Computed values

ZnSiN2 [P21/c] by PET-MAD-S 1.6 (machine-learned potential) => bulk modulus 182 GPa
SiC [P3m1], +2.4% biaxial strain in the (10-10) plane, other dimensions held by GFN1-xTB (tight binding) => strain energy E$_{s}$ 19.70 meV per atom, average of the two in-plane principal stresses (tension taken as positive) 11.08 GPa
ZrAlB4 [Pmmm], +2% biaxial strain in the (001) plane, other dimensions held by PET-MAD-S 1.6 (machine-learned potential) => strain energy E$_{s}$ 9.989 meV per atom, average of the two in-plane principal stresses (tension taken as positive) 8.116 GPa
YCoGa$_{5}$ [P4/mmm], external pressure of 1.5 GPa by r2SCAN => average volume per atom 16.7 Å3/atom
PbTiO2Se [P4/mmm] by PBEsol => average volume per atom 16.2 Å3/atom
NaO [P4$_{2}$/mmc] by AM05 => average volume per atom 16.7 Å3/atom [lab value: NaO (P-62m): volume = 12.40 Å³/atom (diffraction)]
Cd$_{3}$S$_{2}$Se [P2/m], -0.8% (001) biaxial strain by PBEsol => theoretical band gap 0.00 eV
WMo$_{3}$N$_{4}$ [P6$_{3}$mc] by LDA => DOS within ~0.4 eV of E$_{F}$ 0.393 states/eV per atom
Ta$_{2}$WMoSe$_{8}$ [P3m1] by PBE+D3(BJ) => average volume per atom 20.6 Å3/atom
Ni$_{4}$GeSi$_{3}$ [Pm] by PBEsol => average volume per atom 12.2 Å3/atom
Cs$_{2}$PbO$_{3}$ [Cmc2$_{1}$], ε_[001] = +1%, uniaxial by PET-MAD-S 1.6 (machine-learned potential) => average volume per atom 22.8 Å3/atom
HfZrSiGe [Pm], -1% (001) biaxial strain by PBEsol => average volume per atom 17.3 Å3/atom
Ba2RuSnO6 [Fm-3m] by SevenNet-0 (machine-learned potential) => bulk modulus 138 GPa
theta-TaN, -4.5% (0001) biaxial strain, out-of-plane dimension fixed by PBEsol => average nearest-neighbor distance 2.160 Å, smallest first-neighbour distance of tantalum 2.160 Å, distance from Ta to its farthest first-shell neighbor 2.160 Å
RbKCu$_{2}$O$_{4}$ [Amm2] by PBEsol => theoretical smallest valence-to-conduction band gap at the same k-point 1.226 eV
Ge$_{8}$S$_{2}$Se$_{5}$Te [Pm], ε_[100] = -1%, uniaxial by rev-vdW-DF2 => harmonic mean of the directional hole effective masses 0.443 m_e, strain energy E$_{s}$ 0.174 meV per atom, applied uniaxial stress (σ > 0 for tension) -0.189 GPa
Be3MnAu3Hg [R3] by PBE (remark: doubtful: it includes the strain energy of another functional's geometry) => formation enthalpy 0.08 eV atom⁻¹
RuO$_{4}$ [C2/c], -1.5% (100) biaxial strain by r2SCAN+D3(BJ) => strain energy E$_{s}$ 1.223 meV per atom, average of the two in-plane principal stresses (tension taken as positive) -0.582 GPa
Ga$_{3}$InN$_{4}$ [Amm2] by PBE => electron band mass 0.10 m_e
Ir2P [Fm-3m] by LDA => stiffness matrix element C44 57.15 GPa, Poisson's ratio from the Hill-averaged bulk and shear moduli 0.349, isotropic aggregate V$_{P}$ 5.348 km/s, polycrystalline transverse sound velocity 2.574 km/s, elastic Debye temperature θ$_{D}$ 358.2 K
Se [C2/m] by LDA => average band velocity magnitude at E$_{F}$ 7.712 10⁵ m/s
SnSi$_{3}$O$_{8}$ [P3] by PBEsol => average volume per atom 17.6 Å3/atom
K$_{2}$AgCoF$_{6}$ [Fm-3m] by MACE-MPA-0 (machine-learned potential) => average volume per atom 16.3 Å3/atom
K3FeF6 [Fm-3m] by PBEsol => net magnetic moment μ 0.50 μB/atom